DFT results

We ran HSEsol on Cs$_3$RbSe$_2$ (No. 115) (at 0.5 GPa) and found that its computed band gap E$_g$ is 2.5 eV. We ran LC-ωPBE on CdGeBr$_4$ (No. 12) (remark: doubtful: the step to a band edge, which was taken from another method's bands, may not hold here) and found that its computed band gap E$_g$ is 8.0 eV. We ran DFT-HSE06 on RbKHgTe (No. 119) and found that its computed band gap E$_g$ is 2.5 eV. We ran r2SCAN+D3(BJ) on Li$_2$NaTaS$_4$ (No. 111) and found that its computed band gap E$_g$ is 3.4 eV. When PtFe$_2$ (No. 225) is calculated with HSE12s, the computed band gap E$_g$ is 0.0 eV. When Ba2Ir (P63mc) is calculated with DFT-HSE06, the computed band gap E$_g$ is 0.0 eV. Experiment gives unstrained Cu (Fm-3m) a band gap of 0 eV (a metal, no gap). We ran MS-PBEl on copper (+1% uniaxial strain along [110]) and found that its computed band gap E$_g$ is 0.0 eV. We ran DFT-HSE06 on CaMgSb (I4/mmm) and found that its computed band gap E$_g$ is 0.0 eV. We ran DFT-HSE06 on CuHgInTe$_2$S (No. 1) and found that its computed band gap E$_g$ is 0.4 eV. We ran DFT (LDA) on Ca2Cu3Si (R-3m) and found that its computed band gap E$_g$ is 0.0 eV. When SrRh$_2$SiAs (No. 107) is calculated with DFT-HSE06, the computed band gap E$_g$ is 0.0 eV. We ran revPBE0 on Na3RbAg2Bi2 (Pm) and found that its computed band gap E$_g$ is 1.3 eV. When ScGeSbSe4 (R3m) is calculated with HSEsol, the computed band gap E$_g$ is 0.4 eV. When Li$_2$BiSbTe$_4$ (No. 10) is calculated with HISS+SOC, the computed band gap E$_g$ is 0.7 eV. We ran HISS on MgNb$_2$Ru$_3$ (No. 123) and found that its computed band gap E$_g$ is 0.0 eV. When Cd$_2$Zn$_2$S$_3$Se (No. 35) (+2.4% uniaxial strain along [010]) is calculated with DFT-HSE06, the computed band gap E$_g$ is 2.2 eV. In experiments on Ag2ZnSiS4 (Pc), the optical gap is 3.28 eV (at an unstated temperature, by diffuse reflectance spectroscopy). We ran HISS on kesterite Ag$_2$ZnSiS$_4$ and found that its computed band gap E$_g$ is 3.4 eV. We ran DFT-r2SCAN on NbAsS (No. 71) (+3% uniaxial strain along [001], other dimensions held) and found that its computed band gap E$_g$ is 0.0 eV. When W$_2$AuPd$_3$ (No. 25) is calculated with DFT-r2SCAN, the computed band gap E$_g$ is 0.0 eV. When Ba$_2$Au (No. 38) is calculated with LAK, the computed band gap E$_g$ is 0.0 eV. We ran SOGGA11 on Mg$_3$Sc$_4$Ru (No. 123) and found that its computed band gap E$_g$ is 0.0 eV. We ran HSE06+D3(BJ) on Hf$_2$SnSSe$_5$ (No. 8) (+1% uniaxial strain along [010]) and found that its computed band gap E$_g$ is 0.4 eV. When HfVSe$_4$ (No. 10) is calculated with DFT-r2SCAN, the computed band gap E$_g$ is 0.0 eV. When La4Ge2Br3Cl (Cm) is calculated with DFT (LDA), the computed band gap E$_g$ is 0.3 eV. When RbNa$_2$Sc$_3$Se$_6$ (No. 8) is calculated with DFT-HSE06, the computed band gap E$_g$ is 2.3 eV. When Ni$_2$Ir (No. 187) is calculated with HISS (remark: doubtful: the cell isn't fully relaxed), the computed band gap E$_g$ is 0.0 eV. When CuAgHgGeS$_4$ (No. 82) is calculated with DFT-HSE06, the computed band gap E$_g$ is 1.1 eV. When unstrained BaSiN2 (Cmce) is measured, the optical gap is 4.1 eV (roughly, at an unstated temperature). We ran evGW0@r2SCAN on BaSiN$_2$ (No. 122) (+2.4% biaxial strain in the (110) plane) and found that its computed band gap E$_g$ is 3.3 eV. When TiTaCSi (No. 25) is calculated with DFT-HSE06, the computed band gap E$_g$ is 0.0 eV. We ran DFT-HSE06 on Ca$_2$Bi$_2$O$_7$ (No. 12) (on the lattice of Ca2V2O7) and found that its computed band gap E$_g$ is 2.2 eV. We ran SCAN0 on CaGeP$_2$ (No. 122) and found that its computed band gap E$_g$ is 2.3 eV. We ran SCAN+rVV10 on TiPdSi (No. 189) (on the lattice of TiCoSi) and found that its computed band gap E$_g$ is 0.0 eV.